{"formula": "Fe8C", "sg": "I4/mmm", "case": "(110) surface", "xc": "r²SCAN", "surface energy [J/m²]": 2.40}
{"formula": "Cu2InGaO4", "sg": "P-3m1", "xc": "HSE06", "magnetic moment [μ_B/atom]": 0.00}
{"formula": "monoclinic Cu2GeS3", "xc": "r²SCAN", "K0 [GPa]": 82}
{"formula": "KYGeS4", "sg": "P21", "xc": "GLLB-SC", "calculated minimum direct gap minus fundamental gap from GLLB-SC [eV]": 0.00}
{"formula": "Ti4VN4", "sg": "I4/m", "xc": "r²SCAN", "crystal density [g/cm3]": 5.35, "E_hull (compound itself excluded from the hull) [meV atom⁻¹]": 25, "energy of cohesion [eV/atom]": 6.45, "DOS at the Fermi level [per eV per atom]": 0.35}
{"formula": "YGaN2", "sg": "Pna21", "xc": "HSE06, with r2SCAN's spin-orbit correction", "calculated photodiode Eg [eV]": 3.61}
{"formula": "Ge2Sb2Se5", "sg": "P-3m1", "xc": "r2SCAN+rVV10", "magnetic moment [μ_B/atom]": 0.00}
{"formula": "Ti3ZnB4", "sg": "P-6m2", "xc": "r²SCAN", "cell volume per atom [Å³/atom]": 10.7}
{"formula": "inverse Heusler Fe2CoGa", "xc": "r²SCAN", "largest local moment [Bohr magnetons]": 2.79, "saturation magnetic polarisation Js [T]": 1.59, "spin polarization ratio at the Fermi energy (absolute value) [%]": 51, "energy advantage of parallel spin alignment over the best alternative arrangement [meV per magnetic atom]": 104, "expt.": "Fe2CoGa (L2_1, Fm-3m): saturation moment per atom 1.27 μB"}
{"formula": "LaGdO2", "sg": "R-3m", "xc": "r²SCAN", "K0 [GPa]": 123}
{"formula": "monoclinic AlNbO4", "xc": "r²SCAN", "cell volume per atom [Å³/atom]": 11.8}
{"formula": "LiCuZrTe3", "sg": "Pnma", "case": "(201) surface", "xc": "r²SCAN", "remark": "perhaps lowered by a distortion", "surface energy [J/m²]": 0.27}
{"formula": "BaLa2O2", "sg": "I4/mmm", "xc": "r2SCAN, for the best-conducting or the mean polarisation", "remark": "above a zero of ε1 at 1.59 eV that is too damped to count", "Epl of the lowest plasmon mode (best-conducting or average polarization) [eV]": 11.65}
{"formula": "CaF2-type NiSi2", "xc": "r2SCAN, quasi-harmonic to first order", "r2SCAN-calculated average linear thermal expansivity at T = 300 K [×10⁻⁶ K⁻¹]": 9.9, "average linear thermal expansion coefficient from 300 to 1000 K calculated with r2SCAN [×10⁻⁶ K⁻¹]": 11.1, "Grüneisen γ (300 K, r²SCAN)": 1.72, "isochoric temperature derivative of pressure at 300 K from r2SCAN [MPa/K]": 4.68, "expt.": "linear thermal expansion coefficient 12.06 10⁻⁶/K"}
{"formula": "TiW7", "sg": "Im-3m", "xc": "r²SCAN", "minimum directional plasma frequency [eV]": 5.82, "free-carrier plasma frequency along the direction where it is highest [eV]": 5.82, "ωp (E ∥ a) [eV]": 5.82, "b-axis plasma frequency [eV]": 5.82, "c-axis plasma energy ħω_p [eV]": 5.82, "square root of the Fermi-surface average of v_F² [10⁵ m/s]": 7.71}
{"formula": "PbBi2Te4", "sg": "R-3m", "xc": "r2SCAN+rVV10", "a-axis lattice thermal conductivity at 300 K (r2SCAN, phonon BTE) [W/(m K)]": 1.54, "BTE-calculated b-direction phonon thermal conductivity κph at 300 K in r2SCAN [W/(m K)]": 1.54, "κL,c(300 K) from DFT (r2SCAN) + phonon BTE [W/(m K)]": 0.74, "mean free path above which phonons carry half of the heat at 300 K (Boltzmann transport, r²SCAN) [nm]": 20.2, "κL (avg., isotopically pure, 300 K, r2SCAN-BTE) [W/(m K)]": 1.28, "4-phonon to total scattering rate ratio for heat-carrying modes (phonon BTE, r2SCAN, 300 K) [%]": 10.0}
{"formula": "Hf3N", "sg": "P6322", "xc": "r2SCAN+rVV10, from the Fermi surface", "average plasma frequency ωp [eV]": 2.05}
{"formula": "D019 Ti3Ga", "sg": "P63/mmc", "xc": "r²SCAN", "current spin polarization P (majority minus minority) [%]": 0.00, "minimum directional plasma frequency [eV]": 1.96, "free-carrier plasma frequency along the direction where it is highest [eV]": 3.16, "ρλ product [10⁻¹⁶ Ω m²]": 22.9, "resistivity times electron mean free path along the axis where the product is smallest [10⁻¹⁶ Ω m²]": 14.1, "worst-axis ρλ product [10⁻¹⁶ Ω m²]": 33.4}
{"formula": "Zn2Si2As3P", "sg": "C2", "xc": "r²SCAN", "K0 [GPa]": 81}
{"formula": "TiSn2O4", "sg": "P42/mbc", "xc": "r2SCANh", "calculated smallest direct gap [eV]": 1.91, "crystal density [g/cm3]": 5.42, "expt.": "optical gap 1.5 eV (roughly, the onset of the photovoltage, at an unstated temperature, by surface photovoltage spectroscopy, on a powder)"}
{"formula": "Nb5Sb4(120) slab", "sg": "I4/m", "xc": "r2SCAN+rVV10", "work function Φ [eV]": 4.67}
{"formula": "MgB2O4", "sg": "Pbcn", "xc": "HSE06", "calculated band gap [eV]": 7.10}
{"formula": "Cd2ZnSe3", "sg": "Imm2", "case": "(100) surface", "xc": "r2SCAN+rVV10", "ionization potential (IP) [eV]": 5.94}
{"formula": "BaBPO5", "sg": "P3221", "xc": "the Bethe-Salpeter equation for an X-ray absorption spectrum (on r2SCAN's bands)", "Bethe–Salpeter O 1s photoabsorption cross section at the lowest-energy peak [Mb]": 2.30}
{"formula": "LaScS3", "sg": "Pnma", "case": "element: La", "xc": "r2SCAN, harmonic", "1D u_rms(La) at 298 K (r2SCAN) [Å]": 0.098}
{"formula": "FeNb2O6", "sg": "Pbcn", "xc": "PBEsol+DMFT at 600 K with no U on the anions", "photon energy at α = 5 × 10⁴ cm⁻¹ for an insulator in DMFT [eV]": 2.8, "DMFT absorption coefficient at 633 nm [per μm]": 3.2, "reflectance at a wavelength of 633 nm from dynamical mean-field theory [%]": 21, "paramagnetic band gap in the DMFT optical calculation [eV]": 1.5, "DMFT solar absorptance of an insulating film 200 nm thick [%]": 28, "expt.": "band gap 2.08 eV (columbite, Fe2+ to Nb5+ charge transfer)"}
{"formula": "α-SnSe", "sg": "Pnma", "case": "gap: HSE06, wavelength: 589, thickness: 500", "xc": "r2SCAN+rVV10 with independent particles and HSE06's gap", "spread of the absorption onset energy E_onset between polarisations [eV]": 0.23, "abs. coeff. (589 nm) [per μm]": 32.50, "maximum theoretical power conversion efficiency (PCE) of a solar absorber layer 500 nm thick [%]": 22.8, "IPA optical dielectric constant": 14.75, "expt.": "electronic permittivity 16 (single crystal, along c, 295 K, far-infrared reflectance)"}
{"formula": "wurtzite LiBr", "sg": "P63mc", "xc": "r²SCAN", "K0 [GPa]": 21, "expt.": "LiBr (rocksalt, Fm-3m): bulk modulus 23.8 GPa (293 K)"}
{"formula": "SrCaO2", "sg": "P4/mmm", "xc": "r²SCAN", "a-axis lattice thermal conductivity at 300 K (r2SCAN, phonon BTE) [W/(m K)]": 7.06, "BTE-calculated b-direction phonon thermal conductivity κph at 300 K in r2SCAN [W/(m K)]": 7.06, "κL,c(300 K) from DFT (r2SCAN) + phonon BTE [W/(m K)]": 6.28, "mean free path above which phonons carry half of the heat at 300 K (Boltzmann transport, r²SCAN) [nm]": 31.6, "κL (avg., isotopically pure, 300 K, r2SCAN-BTE) [W/(m K)]": 6.83, "4-phonon to total scattering rate ratio for heat-carrying modes (phonon BTE, r2SCAN, 300 K) [%]": 15.9}
{"formula": "La2SiP", "sg": "C2/m", "case": "temperature: 300", "xc": "r²SCAN", "remark": "without scattering by electrons; metallic, and in good metals electrons carry most of the heat; the lattice part leaves out scattering by electrons, so may be too high", "maximum directional lattice thermal conductivity at 300 K from the Boltzmann transport equation with r2SCAN [W/(m K)]": 7.98, "κL (avg., isotopically pure, 300 K, r2SCAN-BTE) [W/(m K)]": 6.17, "a-axis lattice thermal conductivity at 300 K (r2SCAN, phonon BTE) [W/(m K)]": 4.70, "BTE-calculated b-direction phonon thermal conductivity κph at 300 K in r2SCAN [W/(m K)]": 7.98, "κL,c(300 K) from DFT (r2SCAN) + phonon BTE [W/(m K)]": 5.86}
{"formula": "MnAsO4·H2O", "sg": "C2/c", "xc": "r2SCAN+U", "formation enthalpy [eV/atom]": -1.52}
{"formula": "RbAg2AsO4", "sg": "I-42m", "xc": "G0W0 from r2SCAN, with spin-orbit coupling where it matters, averaged at 300 K, over all directions", "mean G₀W₀ electron effective mass [m_e]": 0.30}